With PBEsol, we obtain for NbIr3 (Pm-3m) an intrinsic resistivity at 300 K of 7.7 micro-ohm cm.
With r2SCAN, we obtain for gamma-TiAl (P4/mmm) an intrinsic resistivity at 300 K of 17.1 micro-ohm cm. Measurements on TiAl (phase not stated) find a resistivity of 48.5 μΩ cm (fused sample).
With r2SCAN, we obtain for Li3In2 (R-3m) (+4.5% shear strain between [1-100] and [0001]) an intrinsic resistivity at 300 K of 12.2 micro-ohm cm.
Calculations on HfZr2N3 (P-3m1, No. 164) with PBEsol yield an intrinsic resistivity at 300 K of 12.3 micro-ohm cm.
With PBEsol, we obtain for B2 PdCu an intrinsic resistivity at 300 K of 4.4 micro-ohm cm. As measured, PdCu (Pm-3m) has a resistivity of 5.48 μΩ cm (polycrystal, 295 K, resistometry).
Calculations on YSn3 (Pm-3m, No. 221) (lattice fixed to that of YIn3) with r2SCAN yield an intrinsic resistivity at 300 K of 20.7 micro-ohm cm.
With PBEsol, we obtain for ZnCu (Pmma, No. 51) (lattice fixed to that of AlCu) an intrinsic resistivity at 300 K of 4.3 micro-ohm cm. When unstrained ZnCu (Pm-3m) is measured, the resistivity is 5 μΩ cm.
Calculations on ε-dititanium nitride (P42/mnm, No. 136) (+2.4% uniaxial deformation along [110], cell otherwise fixed) with PBEsol yield an intrinsic resistivity at 300 K of 24.3 micro-ohm cm.